Formula	Space group	Case	Method	Result	experiment
Ba2YTaO6	P4/mmm	on the lattice of Ba2YBiO6	PBEsol	calculated band gap 2.79 eV	unstrained Ba2YTaO6 (Fm-3m): band gap 4.6 eV (powder, diffuse reflectance)
Ag2F3	R-3c	-	PBEsol	lattice constant a 5.600 Å; lattice constant c 16.60 Å; density 6.028 g/cm³; mean distance to the nearest neighbour 2.272 Å	-